TeO2 [P21] by r²SCAN -> clamped-ion dielectric permittivity ε(∞) 4.58 [observed: TeO2 (alpha, tetragonal paratellurite, P41212): electronic permittivity = 5.38 (single crystal, along c, 300 K, FT-IR reflectance)]
SrAl$_2$O(BO$_3$)$_2$ [R$\bar{3}$c] by r²SCAN -> clamped-ion dielectric permittivity ε(∞) 2.37
RuSi4P4 [P1] by r²SCAN -> clamped-ion dielectric permittivity ε(∞) 13.48
KTl2BiCl6 [R-3] by r²SCAN -> clamped-ion dielectric permittivity ε(∞) 3.31
CsNaTiSe3 [Cmcm] by r²SCAN -> clamped-ion dielectric permittivity ε(∞) 5.51
ThVN$_3$ [Ima2] by r²SCAN -> clamped-ion dielectric permittivity ε(∞) 13.89, frequency of the softest optical mode at the Brillouin-zone center -73 cm⁻¹, highest Γ-point phonon frequency including LO–TO splitting 891 cm⁻¹
Ra$_2$YSbO$_6$ [Fm$\bar{3}$m] by r²SCAN -> clamped-ion dielectric permittivity ε(∞) 4.03, frequency of the softest optical mode at the Brillouin-zone center 91 cm⁻¹, highest Γ-point phonon frequency including LO–TO splitting 722 cm⁻¹
Be$_2$B$_3$P$_7$O$_{24}$ [P2/c] by r²SCAN -> clamped-ion dielectric permittivity ε(∞) 2.63
Mg3P2 [R-3c] by r²SCAN -> clamped-ion dielectric permittivity ε(∞) 7.36
Ba$_3$Hf$_2$O$_7$ [I4/mmm] by r²SCAN -> clamped-ion dielectric permittivity ε(∞) 4.16, frequency of the softest optical mode at the Brillouin-zone center 64 cm⁻¹, highest Γ-point phonon frequency including LO–TO splitting 685 cm⁻¹, mean wavenumber of the polar vibrational modes 149 cm⁻¹
PdPtSn2Se2 [P21] by r²SCAN -> clamped-ion dielectric permittivity ε(∞) 23.84
Cs$_2$LaAcO$_4$ [P$\bar{3}$m1] by HSE06 -> clamped-ion dielectric permittivity ε(∞) 3.59, lowest optical phonon frequency 28 cm⁻¹, frequency of the highest phonon mode 443 cm⁻¹
Na$_2$HgO$_2$ [I4/mmm] by r²SCAN -> clamped-ion dielectric permittivity ε(∞) 3.45, lowest optical phonon frequency 111 cm⁻¹, highest Γ-point phonon frequency including LO–TO splitting 708 cm⁻¹, frequency ω for in-phase motion of sodium and its periodic copies 199 cm⁻¹
NaDyTi2O6 [P21/m] by r²SCAN -> clamped-ion dielectric permittivity ε(∞) 5.68, frequency of the softest optical mode at the Brillouin-zone center -110 cm⁻¹, highest Γ-point phonon frequency including LO–TO splitting 812 cm⁻¹
ZnInGaSe$_4$ [I$\bar{4}$] by r²SCAN -> clamped-ion dielectric permittivity ε(∞) 6.83, frequency of the softest optical mode at the Brillouin-zone center 73 cm⁻¹, highest Γ-point phonon frequency including LO–TO splitting 267 cm⁻¹
NaLiZnS$_2$ [P3m1] by r²SCAN -> clamped-ion dielectric permittivity ε(∞) 4.34, frequency of the softest optical mode at the Brillouin-zone center 109 cm⁻¹, highest Γ-point phonon frequency including LO–TO splitting 473 cm⁻¹
Na3Li5Si2O8 [I41] by r²SCAN -> clamped-ion dielectric permittivity ε(∞) 2.46, lowest optical phonon frequency 74 cm⁻¹, highest Γ-point phonon frequency including LO–TO splitting 992 cm⁻¹, 1/ε$_∞$ − 1/ε_0 0.282
Sc3SbO6 [P-3] by r²SCAN -> clamped-ion dielectric permittivity ε(∞) 4.16
LiCdVO4 [Cmcm] by r²SCAN -> clamped-ion dielectric permittivity ε(∞) 3.82, lowest optical phonon frequency 98 cm⁻¹, highest Γ-point phonon frequency including LO–TO splitting 938 cm⁻¹, frequency ω for in-phase motion of lithium and its periodic copies 366 cm⁻¹
Ca$_2$ScSbO$_6$ [R3] by r²SCAN -> clamped-ion dielectric permittivity ε(∞) 3.85, frequency of the softest optical mode at the Brillouin-zone center 116 cm⁻¹, highest Γ-point phonon frequency including LO–TO splitting 766 cm⁻¹, mean wavenumber of the polar vibrational modes 163 cm⁻¹
2H-WSe$_2$ by r²SCAN -> clamped-ion dielectric permittivity ε(∞) 11.02, lowest optical phonon frequency 15 cm⁻¹, highest Γ-point phonon frequency including LO–TO splitting 308 cm⁻¹, maximum refractive index n over all polarization directions 3.73, mean Born effective charge Z* of tungsten -0.86 e
LuCl3 [C2/m] by r²SCAN -> clamped-ion dielectric permittivity ε(∞) 2.91
CsLuO$_2$ [P6$_3$/mmc] by r²SCAN -> clamped-ion dielectric permittivity ε(∞) 3.93, frequency of the softest optical mode at the Brillouin-zone center 35 cm⁻¹, highest Γ-point phonon frequency including LO–TO splitting 485 cm⁻¹
Mg3B2C4N4 [C2/m] by r²SCAN -> clamped-ion dielectric permittivity ε(∞) 6.00